Calculated properties

DFT-HSE06 predicts that fluorite CdF2 [Fm-3m] has a lattice constant a of 5.416 Å. Experimentally, it has a = 5.39 Å (cF12). BLYP predicts that SbSBr [Pnma] (remark: it relaxed far from the starting structure) has a lattice constant a of 9.488 Å, a lattice constant b of 4.128 Å and a lattice constant c of 13.003 Å. Experimentally, it has a = 8.26, b = 3.97, c = 9.79 Å (diffraction, on the paper's own axes). B3LYP gives plattnerite (PbO2) a lattice constant a of 5.040 Å and a lattice constant c of 3.406 Å. In the lab, it shows a = 4.955, c = 3.383 Å (rutile, powder, neutron diffraction). rVV10 predicts that smithsonite (ZnCO3) [R-3c] has a lattice constant a of 4.719 Å and a lattice constant c of 15.113 Å. Experiment gives it a = 4.653, c = 15.026 Å (smithsonite).